Calculated properties

We ran DFT (PBEsol) on a (010) slab of CoNiSi$_{2}$ (space group Pmc2$_{1}$, no. 26) (23.0 Å film) and found that its density of states N(E) averaged over approximately E$_{F}$ ± 0.2 eV is 0.391 states/eV per atom.
When S replacing As in Rb$_{2}$Zn$_{3}$GeAs$_{4}$ (space group C222, no. 21) (12.5% S) is calculated with DFT (PBEsol), the density of states N(E) averaged over approximately E$_{F}$ ± 0.4 eV is 0.165 states/eV per atom.
When a (110) slab of Na$_{2}$BrF (space group P4/mmm, no. 123) (11.2 Å film) is calculated with rSCAN, the VBM depth below vacuum is 6.95 eV.
We ran PET-OMat-S (machine-learned potential) on ScIn$_{2}$Ga$_{3}$N$_{6}$ (space group Cm, no. 8) and found that its bulk modulus K is 141 GPa.
When As substituting for S (next to 3 Cd and 1 Mg) in MgCdS2 (space group P3m1) (1 in 18) is calculated with DFT (r2SCAN), the a-axis lattice constant is 4.088 Å, the unit-cell edge length c is 6.695 Å, the average of the 4 shortest interatomic distances from the doping site is 2.592 Å and the change in average atomic volume is 0.753 %.
When LuN (space group Fm$\bar{3}$m, no. 225) is calculated with PET-OMat-S+D3(BJ) (machine-learned potential), the ΔE$_{f}$ is -2.10 eV atom⁻¹. In the lab, it shows a formation enthalpy of -339 kJ/mol (rock salt).
When a (010) slab of fergusonite YNbO$_{4}$ (space group C2/c, no. 15) (5.5 Å film) is calculated with DFT (r2SCAN), the mean nearest-neighbour distance is 1.908 Å, the z$_{max}$ − z$_{min}$ of the slab's atomic positions is 4.635 Å and the minimum interatomic distance is 1.839 Å.
We ran DFT (PBE) on a (111) slab of body-centered cubic Au (3.7 Å film) and found that its WF is 5.03 eV. Experimentally, Au (Fm-3m) has a work function of 5.3 eV (single crystal, (111) face).
We ran DFT-LDA on a neutral Ge antisite on the Si site in GeSiN$_{2}$O (space group Cc, no. 9) (30-atom cell) and found that its mean radial displacement of the defect's first coordination shell (positive outward) is 0.094 Å and its maximum change in position of a host atom is 0.181 Å.
When Ti$_{3}$Sb (space group Pm$\bar{3}$n, no. 223) is calculated with DFT (r2SCAN), the density of states N(E) averaged over approximately E$_{F}$ ± 0.4 eV is 1.412 states/eV per atom.
When a (100) slab of TiSiO$_{4}$ (space group Cmmm, no. 65) (9.4 Å film) is calculated with WC (remark: doubtful: it includes the strain energy of another functional's geometry), the surface energy per unit area is 0.88 J/m².
We ran GLLB-SC on W3MoS5Te2Se (space group Pm) and found that its calculated energy gap is 1.41 eV.
When Si$_{2}$CSn (space group Pmn2$_{1}$, no. 31) is calculated with DFT (PBE), the bulk modulus K is 100 GPa.
We ran DFT-LDA on a neutral Ge vacancy in MgGePb2N4 (space group I-4) (32-atom cell, from the pure elements) and found that its defect formation energy is 5.27 eV.
We ran DFT (r2SCAN) on neutral interstitial H in orthorhombic FeS$_{2}$ (48-atom cell) and found that its maximum change in position of a host atom is 0.088 Å.
When a (11$\bar{2}$0) slab of CdHg$_{2}$S$_{3}$ (space group P3m1, no. 156) (8.5 Å film) is calculated with DFT (PBE), the mean nearest-neighbour distance is 2.509 Å, the z$_{max}$ − z$_{min}$ of the slab's atomic positions is 6.816 Å and the minimum interatomic distance is 2.498 Å.
When Cd$_{2}$HgSeTe$_{2}$ (space group P3m1, no. 156) is calculated with PET-OMat-S+D3(BJ) (machine-learned potential), the lowest Γ-point phonon frequency excluding acoustic modes (imaginary reported as negative) is 16.33 cm-1.
We ran PET-OMAD-S (machine-learned potential) on cubic perovskite CsSnCl$_{3}$ and found that its ΔE$_{f}$ is -1.48 eV atom⁻¹.
We ran GFN1-xTB (tight binding) on wurtzite GaP (space group P6$_{3}$mc, no. 186) and found that its volume is 22.5 Å^3/atom. When GaP (F-43m) is measured, the volume is 20.24 Å³/atom (diffraction).
When a (010) slab of TaVO$_{5}$ (space group P2$_{1}$/m, no. 11) (3.7 Å film) is calculated with DFT (r2SCAN), the electron affinity (EA) is 5.03 eV.
When Pt$_{4}$BiSb$_{7}$ (space group R3, no. 146) is calculated with PET-OMat-S (machine-learned potential), the shear modulus (VRH average) is 48.20 GPa, the Hill-averaged Young's modulus is 124.8 GPa, the Γ-point frequency of the computational cell's topmost phonon branch is 181.1 cm-1, the energy of mixing ΔE$_{mix}$ (reference states: PtBi$_{2}$ and PtSb$_{2}$, both in space group Pa$\bar{3}$) is 6.330 meV per atom, the ν (Hill average) is 0.295 and the longitudinal sound speed in the polycrystalline material is 3.933 km/s.
When Cs$_{4}$Ag$_{3}$AuO$_{4}$ (space group Fmm2, no. 42) is calculated with HSE06@PBE, the calculated energy gap is 2.83 eV.
When the neutral Ga vacancy in In$_{2}$GaAlN$_{4}$ (space group Pm, no. 6) (32-atom cell) is calculated with PBE+D3(BJ), the calculated maximum bandgap in the neighbourhood of the Fermi energy is 0.516 eV and the calculated E$_{gap}$ (HOMO-LUMO) is 0.071 eV.
When the (100) surface of LaNi2Si2 (space group I4/mmm) (6.1 Å film) is calculated with DFT (PBE) (remark: doubtful: it includes the strain energy of another functional's geometry), the surface energy per unit area is 1.44 J/m².
We ran SevenNet-0 (machine-learned potential) on Hf$_{2}$TiMoSi$_{8}$ (space group P2, no. 3) and found that its bulk modulus K is 149 GPa.
When Ru replacing Nb in MnNbO$_{4}$ (space group Cmmm, no. 65) (1 in 6) is calculated with DFT (PBEsol), the substitution energy is 4.78 eV.
When an ultrathin sheet of PbSnSe$_{2}$Te (space group R3m, no. 160) (2 layers) is calculated with rev-vdW-DF2, the cleavage energy E$_{cl}$ is 0.43 J/m².
When a (110) slab of zincblende MgTe (11.5 Å film) is calculated with HSE06@PBE, the calculated energy gap is 3.21 eV. Experiment gives bulk MgTe (F-43m) a band gap of 3.6 eV.
When marcasite-type FeP2 (space group Pnnm) is calculated with PET-OMat-S (machine-learned potential), the volume is 12.7 Å^3/atom.
We ran PBE+D3(BJ) on TaMoS$_{4}$ (space group Pm, no. 6) and found that its ΔE$_{f}$ is -1.08 eV atom⁻¹.
When a (0001) slab of hcp Mg (20.6 Å film) is calculated with PBE+D3(BJ), the WF is 3.69 eV. Experimentally, the (0001) surface of Mg (P63/mmc) has a work function of 3.84 eV (hcp, (0001) face).
We ran WC on Pt$_{2}$GeSi (space group P2$_{1}$/m, no. 11) and found that its density of states N(E) averaged over approximately E$_{F}$ ± 0.4 eV is 0.282 states/eV per atom.